Computed values

formula; symmetry; system; theory; remark; result; experiment
monoclinic CSSeTa2; Cm, monoclinic; -; r²SCAN+rVV10; -; cell volume per atom 17 A^3/atom; -
CaNb2O6; C2/m; -; LDA; -; electron band mass 1.16 m_0; -
tetragonal Rh6SnW; P4/mmm, tetragonal; -; PBEsol; -; cell volume per atom 14 A^3/atom; -
rhombohedral AlKSe2; R-3m, rhombohedral; -; SCAN; -; cell volume per atom 24 A^3/atom; -
wurtzite BeS; P6_3mc, hexagonal; -; optB86b-vdW; -; theoretical bandgap energy 3.7 eV; BeS (F-43m): band gap = 5.5 eV
solid hydrogen peroxide (HO); -; at 6 GPa; HSE06+D3; without LO-TO splitting; highest phonon wavenumber at q = 0 (without LO–TO splitting) 3329 cm⁻¹; -
MgPd2Ga; P4/mmm; -; SevenNet-l3i5 (machine-learned potential); -; min. optical phonon freq. at Γ (imag. as negative) 83.96 cm⁻¹; -
RbTlPb2Cl6; R3; -; r²SCAN; -; hole effective mass mh* harmonically averaged over directions 0.481 m_0; -
tetragonal CdGa2O4; P-42m, tetragonal; -; GFN1-xTB (tight binding); -; "C44 10.86 GPa; Poisson's ratio (Voigt–Reuss–Hill average) 0.297"; -
trigonal AuInPd2Sn; P3m1, trigonal; -; MACE-MPA-0 (machine-learned potential); -; "C44 18.64 GPa; Poisson's ratio (Voigt–Reuss–Hill average) 0.376; longitudinal sound speed in the polycrystalline material 3.323 km/s; speed of sound (shear waves, polycrystal) 1.482 km/s; Debye temperature derived from elastic moduli 183.3 K"; -
orthorhombic H2HfSe; Pmn2_1, orthorhombic; +1% uniaxial strain along [100]; HSE06; -; theoretical bandgap energy 0.6 eV; -
Cs2AgTlCl2F4; I4/mmm; -; SevenNet-l3i5+D3(BJ) (machine-learned potential); -; E_form -1.9 eV per atom; -
Ag2InGaO4; P-3m1; -; PBEsol; doubtful; hole effective mass mh* harmonically averaged over directions 1.217 m_0; -
monoclinic I7InPbSn; Cm, monoclinic; -; TASK; -; theoretical bandgap energy 2.2 eV; -
rhombohedral ordered Ge0.1Si0.9; R3m, rhombohedral; -; r²SCAN; -; E_form 0.0 eV per atom; -
orthorhombic CuO3Sr2; Immm, orthorhombic; -1% biaxial strain in the (010) plane; PET-OMAD-S (machine-learned potential); -; cell volume per atom 14 A^3/atom; unstrained CuO3Sr2 (Immm): volume = 14.54 Å³/atom (diffraction)
hexagonal InNZr2; P6_3/mmc, hexagonal; -0.75% biaxial strain in the (0001) plane; WC; -; density of states N(E) averaged over approximately EF ± 0.2 eV 0.397 states/eV per atom; -
orthorhombic BaMg2S3; Immm, orthorhombic; -; HSE06; -; theoretical minimum vertical band gap 3.346 eV; -
InGaSe2; P3m1; +3% shear strain between [11-20] and [0001]; RS-DDH; -; theoretical minimum vertical band gap 1.405 eV; -
cubic Ba2HoO6Sb; Fm-3m, cubic; -4.5% biaxial strain in the (001) plane; PBEsol; not the ground state; "highest spin magnetic moment among all atomic sites 3.843 Bohr magnetons; half-trace of the in-plane stress tensor (compression negative) -18.80 GPa"; -
orthorhombic ordered Ge0.5Si0.5O2; Cmmm, orthorhombic; -2% biaxial strain in the (001) plane; HSEsol; -; theoretical bandgap energy 5.5 eV; -
rhombohedral CdIn4O8Zn; R3m, rhombohedral; -0.8% biaxial strain in the (0001) plane; HSE06; without LO-TO splitting; highest phonon wavenumber at q = 0 (without LO–TO splitting) 652 cm⁻¹; -
cubic AgLu2Mg; Fm-3m, cubic; -; PBEsol; -; incompressibility 63 GPa; -
AuGaSSe; R3m; on the lattice of InGaSSe; r²SCAN+D3(BJ); -; density of states N(E) averaged over approximately EF ± 0.2 eV 0.560 states/eV per atom; -
Mn2Ge; P63/mmc; +1% biaxial strain in the (0001) plane; SevenNet-0 (machine-learned potential); -; "E_strain 1.893 meV/atom; half-trace of the in-plane stress tensor (compression negative) 2.295 GPa"; -
trigonal AgBi2Pt; P-3m1, trigonal; -; HSEsol; -; cell volume per atom 24 A^3/atom; -
TiRuIrAl; F-43m; -; r²SCAN; -; electron band mass 0.43 m_0; -
orthorhombic ordered Sn0.25Si0.75; Pmmn, orthorhombic; -2.25% biaxial strain in the (010) plane; B1WC; doubtful; theoretical bandgap energy 0.7 eV; -
orthorhombic AuMg3Zn2; Amm2, orthorhombic; -; LDA; without LO-TO splitting; highest phonon wavenumber at q = 0 (without LO–TO splitting) 339 cm⁻¹; -
ScInF6; Fm-3m; -; PBEsol; -; theoretical bandgap energy 5.9 eV; -
tetragonal B2PbSe4; I422, tetragonal; -; WC; -; cell volume per atom 21 A^3/atom; -
NiAs-type ScTe; P63/mmc; -; WC; -; density of states N(E) averaged over approximately EF ± 0.2 eV 0.852 states/eV per atom; -